DFT results

AlLiH₂ (#63) was studied in hybrid DFT (HSE06), where its cell volume per atom equals 13.4 Å3/atom.

Within DFT (r2SCAN), Hf5Cd (P4/mmm) is found to have a cell volume per atom of 22.0 Å3/atom.

Within DFT (r2SCAN), ZnCd₂BeTe₄ (#160) is found to have a cell volume per atom of 30.3 Å3/atom.

ZnHg₂MgS₄ (#121) was studied in DFT-PBEsol, where its cell volume per atom equals 23.0 Å3/atom.

InCaP (#156) was studied in PBEsol+D3(BJ), where its cell volume per atom equals 23.9 Å3/atom.

Al₂GaInP₄ (#8) was studied in DFT-PBEsol, where its cell volume per atom equals 21.5 Å3/atom.

Within DFT-PBEsol, Ni₄Mn (#87) is found to have a cell volume per atom of 10.8 Å3/atom.

Within hybrid DFT (HSE06), ordered NbAs₀.₁₂₅P₀.₈₇₅ (#35) (at 3 GPa) is found to have a cell volume per atom of 15.6 Å3/atom.

Within SevenNet-l3i5 (machine-learned potential), InRbCsBr₅ (#47) is found to have a cell volume per atom of 42.9 Å3/atom.

Within rVV10, SnP (#12) is found to have a cell volume per atom of 26.7 Å3/atom.

Within SCAN+rVV10, PtZrSe₂Te₂ (#8) is found to have a cell volume per atom of 25.7 Å3/atom.

Within SevenNet-0 (machine-learned potential), L12 Pd₃V (biaxial ε_∥ = +0.8%, (111) plane) (remark: not the ground state) is found to have a cell volume per atom of 15.0 Å3/atom. In the lab, unstrained Pd3V (I4/mmm) shows a volume of 14.34 Å³/atom (diffraction).